Simulation summary

When Cd2 Mg1 O6 W1 (R3, #146) is calculated with DFT (PBEsol), the calculated lowest direct bandgap is 2.541 eV.
We ran B3LYP on H1 Te1 Tl1 (P-1, #2) (remark: doubtful: the step to a band edge, which was taken from another method's bands, may not hold here) and found that its calculated lowest direct bandgap is 1.053 eV.
When chalcopyrite ZnSnAs2 (I-42d) (-1.6% uniaxial strain along [001]) is calculated with hybrid DFT (HSE06), the calculated lowest direct bandgap is 0.626 eV, the elastic strain energy is 1.271 meV atom⁻¹ and the σ (uniaxial, tension positive) is -0.998 GPa. Measurements on unstrained ZnSnAs2 (I-42d) find a band gap of 0.59 eV (single crystal).
When Ca1 Se2 Sn1 (R-3m, #166) (constrained to the SrSnSe₂ lattice) is calculated with HSE12, the calculated lowest direct bandgap is 1.741 eV.
When Cd1 Li1 Rb1 Te2 (I-4m2, #119) (constrained to the RbLiMgTe₂ lattice) is calculated with hybrid DFT (HSE06), the calculated lowest direct bandgap is 2.240 eV.
When InAl4SbAs4 (R3m) (+0.5% biaxial strain in the (11-20) plane) is calculated with HSEsol+SOC, the calculated lowest direct bandgap is 1.125 eV, the elastic strain energy is 0.561 meV atom⁻¹ and the mean in-plane stress σ∥ (positive = tensile) is 0.722 GPa.
When Rb2 Sc1 Se4 Y1 (P2/m, #10) (uniaxial strain ε = -1.2% along [001]) is calculated with DFT (LDA), the calculated lowest direct bandgap is 1.480 eV.
When Ba1 Ca2 Si2 Sr1 (Pmn2₁, #31) is calculated with hybrid DFT (HSE06), the calculated lowest direct bandgap is 0.774 eV.
We ran HISS on Al1 As2 Ga3 P2 (Cmm2, #35) and found that its calculated lowest direct bandgap is 2.180 eV.
When Ga3 O8 Sc1 Zn2 (R-3m, #166) is calculated with evGW0@r2SCAN, the calculated lowest direct bandgap is 4.944 eV.
When Hf1 O6 Pb2 Zr1 (P1, #1) (at 1.5 GPa) is calculated with hybrid DFT (HSE06), the calculated lowest direct bandgap is 4.155 eV.
When Al1 N3 Sc2 (Immm, #71) (at 10 GPa) is calculated with GW (G0W0@HSE06), the calculated lowest direct bandgap is 3.082 eV.
We ran DD-RSH-CAM on Br2 Sr2 Te1 (R-3m, #166) and found that its calculated lowest direct bandgap is 5.105 eV.
We ran hybrid DFT (HSE06) on HfZrO₄ (hafnium zirconate) (I-4m2, #119) (at 5 GPa) and found that its calculated lowest direct bandgap is 5.787 eV.
We ran HSEsol+SOC on InGa3P3Sb (P3m1) (+1.6% biaxial strain in the (11-20) plane) (remark: doubtful: the gap is so narrow that the bands may be crossed or inverted) and found that its calculated lowest direct bandgap is 0.096 eV.
When N4 W1 Zn3 (I-42m, #121) is calculated with hybrid DFT (HSE06), the calculated lowest direct bandgap is 3.479 eV.